Task: estimate the DFT-PBEsol result for InGa₃Sb₃As in Pmm2 ([100] axis strained uniaxially by -0.75%) (remark: without LO-TO splitting).
Answer: highest-frequency Γ mode without LO–TO splitting 236 cm^-1

Task: estimate the DFT-HSE06 result for NaScIn₂Cl₆ in R3 (remark: without LO-TO splitting).
Answer: highest-frequency Γ mode without LO–TO splitting 285 cm^-1

Task: estimate the rVV10 result for Pb2TeSe4S2 in C2 (remark: without LO-TO splitting).
Answer: highest-frequency Γ mode without LO–TO splitting 251 cm^-1

Task: estimate the DFT-PBEsol result for Hf₂Pt₂AlSb in I4̄2d (remark: without LO-TO splitting).
Answer: highest-frequency Γ mode without LO–TO splitting 301 cm^-1

Task: estimate the PET-OMat-S+D3(BJ) (machine-learned potential) result for Ca₂VN₃ in C2/c (in the Ca₂NbN₃ lattice) (remark: without LO-TO splitting).
Answer: highest-frequency Γ mode without LO–TO splitting 712 cm^-1

Task: estimate the PET-OMAD-S (machine-learned potential) result for TiSi₄C₅ in I4̄ (remark: without LO-TO splitting).
Answer: highest-frequency Γ mode without LO–TO splitting 794 cm^-1

Q: What does DFT-PBEsol give for Ga₅B₃Sb₈ in R3m (remark: without LO-TO splitting)?
A: The highest-frequency Γ mode without LO–TO splitting is 549 cm^-1.

Q: What does DFT-r2SCAN give for Ag₂InBS₄ in I4̄ ((001) biaxial strain, ε = +3%) (remark: without LO-TO splitting)?
A: The highest-frequency Γ mode without LO–TO splitting is 590 cm^-1.

Task: estimate the MACE-MPA-0 (machine-learned potential) result for Ru₃Ga in I4/mmm (in the Mn₃Ga lattice) (remark: without LO-TO splitting).
Answer: highest-frequency Γ mode without LO–TO splitting 262 cm^-1

Task: estimate the DFT-r2SCAN result for Hg₄S₃Se in Cm (remark: without LO-TO splitting).
Answer: highest-frequency Γ mode without LO–TO splitting 273 cm^-1

Task: estimate the PET-OMat-S (machine-learned potential) result for Mo₃Pd in Pm3̄n (remark: without LO-TO splitting).
Answer: highest-frequency Γ mode without LO–TO splitting 241 cm^-1

Q: What does DFT-PBEsol give for Hf₂Pt₂GaSb in I4̄2d (remark: without LO-TO splitting)?
A: The highest-frequency Γ mode without LO–TO splitting is 202 cm^-1.

Task: estimate the DFT-HSE06 result for MgLaPd₂Al in I4̄m2 (remark: without LO-TO splitting).
Answer: highest-frequency Γ mode without LO–TO splitting 295 cm^-1

Task: estimate the DFT-PBEsol result for LiPd₂Au₉ in P3̄m1 (remark: without LO-TO splitting).
Answer: highest-frequency Γ mode without LO–TO splitting 300 cm^-1

Task: estimate the DFT-PBEsol result for Hf₂Ta₂CN in Cmmm (remark: without LO-TO splitting).
Answer: highest-frequency Γ mode without LO–TO splitting 698 cm^-1

Q: What does DFT-PBEsol give for rocksalt sodium fluoride ((111) biaxial strain, ε = -3%) (remark: doubtful; without LO-TO splitting)?
A: The highest-frequency Γ mode without LO–TO splitting is 278 cm^-1.
Measurements on unstrained NaF (Fm-3m) find a highest zone-centre phonon of 250.5 cm⁻¹.

Task: estimate the CHGNet 0.3.0 (machine-learned potential) result for InGaAl2N4 in I-4 (+3% biaxial strain in the (001) plane) (remark: without LO-TO splitting).
Answer: highest-frequency Γ mode without LO–TO splitting 586 cm^-1

Q: What does DFT-r2SCAN give for Mg₂Ti₂Pd in I4/mmm (remark: without LO-TO splitting)?
A: The highest-frequency Γ mode without LO–TO splitting is 260 cm^-1.

Q: What does DFT-PBEsol give for BaNi₂P₂ in I4/mmm ((001) biaxial strain, ε = +1.2%) (remark: without LO-TO splitting)?
A: The highest-frequency Γ mode without LO–TO splitting is 339 cm^-1.

Q: What does DFT-r2SCAN give for CaCdOSe in P6₃mc (remark: without LO-TO splitting)?
A: The highest-frequency Γ mode without LO–TO splitting is 540 cm^-1.

Q: What does DFT (LDA) give for La₂PSb in P4/mmm (remark: without LO-TO splitting)?
A: The highest-frequency Γ mode without LO–TO splitting is 176 cm^-1.

Q: What does DFT-r2SCAN give for silver aluminum selenide (AgAlSe₂) in P4̄m2 ((001) biaxial strain, ε = -1.5%) (remark: without LO-TO splitting)?
A: The highest-frequency Γ mode without LO–TO splitting is 408 cm^-1.

Task: estimate the DFT-r2SCAN result for M-type lutetium tantalate in C2/c ((001) biaxial strain, ε = -1.6%) (remark: without LO-TO splitting).
Answer: highest-frequency Γ mode without LO–TO splitting 838 cm^-1

Task: estimate the MACE-MPA-0 (machine-learned potential) result for LiLu2O3H in Immm (remark: without LO-TO splitting).
Answer: highest-frequency Γ mode without LO–TO splitting 1750 cm^-1

Q: What does WC give for rubidium magnesium chloride (RbMgCl₃) in Pm3̄m ((110) biaxial strain, ε = +0.5%) (remark: without LO-TO splitting)?
A: The highest-frequency Γ mode without LO–TO splitting is 293 cm^-1.

Q: What does DFT-HSE06 give for In5Ga2P5As2 in R3m (remark: without LO-TO splitting)?
A: The highest-frequency Γ mode without LO–TO splitting is 371 cm^-1.

Q: What does DFT-PBEsol give for Ga₂Al₂N₃Sb in C2 (remark: without LO-TO splitting)?
A: The highest-frequency Γ mode without LO–TO splitting is 625 cm^-1.

Q: What does PET-OMAD-S (machine-learned potential) give for HgGaSe2 in R-3m (remark: without LO-TO splitting)?
A: The highest-frequency Γ mode without LO–TO splitting is 177 cm^-1.

Q: What does BEEF-vdW give for Sn₂P₂Te₅ in P3̄m1 (remark: without LO-TO splitting)?
A: The highest-frequency Γ mode without LO–TO splitting is 232 cm^-1.

Q: What does DFT-PBEsol give for Pt4Mg3In5 in P-43m (remark: without LO-TO splitting)?
A: The highest-frequency Γ mode without LO–TO splitting is 240 cm^-1.

Task: estimate the DFT-r2SCAN result for InGaNSb in R3m (remark: doubtful: this method may have relaxed the cell to another structure than the given one; without LO-TO splitting).
Answer: highest-frequency Γ mode without LO–TO splitting 672 cm^-1

Q: What does DFT-r2SCAN give for Hf₅Se in C2/m (in the Hf₅Te lattice) (remark: without LO-TO splitting)?
A: The highest-frequency Γ mode without LO–TO splitting is 140 cm^-1.